First-principles data

Formula & Symmetry & System & Functional & Remark & Result & experiment \\
\hline
AcRuCoO6 & P-31m & - & optPBE-vdW & - & maximum site-projected spin moment 0.734 μ_B & - \\
Ga4Al4Se7S & P3m1 & +1.5% biaxial strain in the (0001) plane & r²SCAN+D3(BJ) & - & calculated band gap E_g 1.12 eV & - \\
KMnAs & P4/nmm & on the lattice of BaMnAs & rev-vdW-DF2 & - & mean nearest-neighbour distance 2.703 angstrom; average of the 12 shortest interatomic distances from the K site 3.650 angstrom & - \\
NbMoN2 & P-3m1 & - & optB86b-vdW & - & cell volume per atom 10.5 Å³ per atom & - \\
Rb2CuBrCl2I & Amm2 & - & HSE06 & not the ground state & calculated band gap E_g 1.87 eV & - \\
FePt2Mn & Pmmm & - & PBEsol & not the ground state; without LO-TO splitting & highest Γ-point phonon frequency 251 1/cm & - \\
wurtzite gallium arsenide & - & +3% biaxial strain in the (11-20) plane & r²SCAN & - & cell volume per atom 23.8 Å³ per atom & unstrained GaAs (F-43m): volume = 22.59 Å³/atom (diffraction) \\
ZnCoTe2 & P-4m2 & - & r²SCAN+rVV10 & - & Hill shear modulus 13.27 GPa; Young's modulus (Voigt–Reuss–Hill average) 33.10 GPa; highest zone-center phonon frequency of the computed cell 225.5 1/cm; maximum site-projected spin moment 2.184 μ_B; VRH Poisson's ratio 0.247 & - \\
CsRb3P2Cl10 & Pmm2 & - & r²SCAN & - & unit cell dimension a 7.454 angstrom; b 7.499 angstrom; cell length c 8.983 angstrom; ρ 2.664 g/cc; mean nearest-neighbour distance 2.603 angstrom & - \\
Zn2CdHg2Se2Te3 & P1 & Cm order with 54% unlike pairs & PBEsol & - & unit cell dimension a 4.366 angstrom; b 7.539 angstrom; cell length c 9.751 angstrom; ρ 6.723 g/cc; mean nearest-neighbour distance 2.579 angstrom & - \\
TiWIrCu & Pm & - & EV93 & - & DOS within ~0.2 eV of E_F 0.609 states/eV per atom & - \\
BeZnSn2As4 & I-4 & - & PBEsol+D3 & - & reciprocal of the direction-averaged inverse hole effective mass 0.073 m_e & - \\
BaPtIrGe2 & I-4m2 & - & PBEsol & - & cell volume per atom 21.3 Å³ per atom & - \\
FeZnGe2O6 & R3 & - & HSE06 & - & maximum site-projected spin moment 3.690 μ_B & - \\
Co3Zn & R-3m & - & PET-OMat-S (machine-learned potential) & - & minimum optical phonon frequency ω_min at the Γ point (imaginary modes negative) 89.00 1/cm & - \\
Ti5C4N & Immm & - & OFR2 & - & calculated band gap E_g 0.00 eV & - \\
CsScSSe & R3m & - & SCAN+rVV10 & - & electron effective mass 0.53 m_e & - \\
strontium metatantalate & C2/m & +1.5% biaxial strain in the (100) plane & HSE06 & - & cell volume per atom 15.1 Å³ per atom & unstrained SrTa2O6 (Pnma): volume = 13.12 Å³/atom (diffraction) \\
Cu2TiN2 & P-3m1 & - & r²SCAN & - & K_0 192 GPa & - \\
MgZrPt4Ga2 & Amm2 & +2% biaxial strain in the (001) plane & r²SCAN & - & DOS within ~0.2 eV of E_F 0.344 states/eV per atom; energy relative to the unstrained structure 8.171 meV atom⁻¹; mean in-plane stress (negative in compression) 3.996 GPa & - \\
AlBN2 & Pmm2 & at 6 GPa & LDA & - & reciprocal of the direction-averaged inverse hole effective mass 1.164 m_e & - \\
TaZr2C & Cmmm & on the lattice of TaTi2C & vdW-DF-C09 & - & calculated band gap E_g 0.00 eV & - \\
Sc4SbS3 & Pmm2 & - & HSE06 & doubtful: the k-mesh, or the interpolation on it, may be too coarse & DOS within ~0.2 eV of E_F 0.329 states/eV per atom & - \\
Ti2PdS6 & P-1 & - & SCAN0 & - & calculated band gap E_g 2.05 eV & - \\
MnIr3 & Pm-3m & - & OFR2 & - & calculated band gap E_g 0.00 eV & - \\
SbInPAs & R3m & - & HSEsol & - & calculated band gap E_g 0.00 eV & - \\
Co5Pd3 & R3m & - & PBEsol & - & E_form 0.10 eV/atom & - \\
MoSeTe & Cm & - & LDA & - & E_form -0.42 eV/atom & - \\
ScInAl2N4 & P3m1 & -2% uniaxial strain along [0001] & PBEsol & - & calculated band gap E_g 1.79 eV & - \\
Ga5P2As2Sb & C2 & - & MACE-MPA-0 (machine-learned potential) & without LO-TO splitting & highest Γ-point phonon frequency 340 1/cm & - \\
Rb2LaYTe4 & P2/m & - & PBEsol & - & K_0 28 GPa & - \\
Cs2HgSe2 & C2/m & +1.2% biaxial strain in the (001) plane & HSEsol & - & calculated direct band gap 2.511 eV & unstrained Cs2HgSe2 (Pbam): band gap = 2.9 eV (powder, diffuse reflectance) \\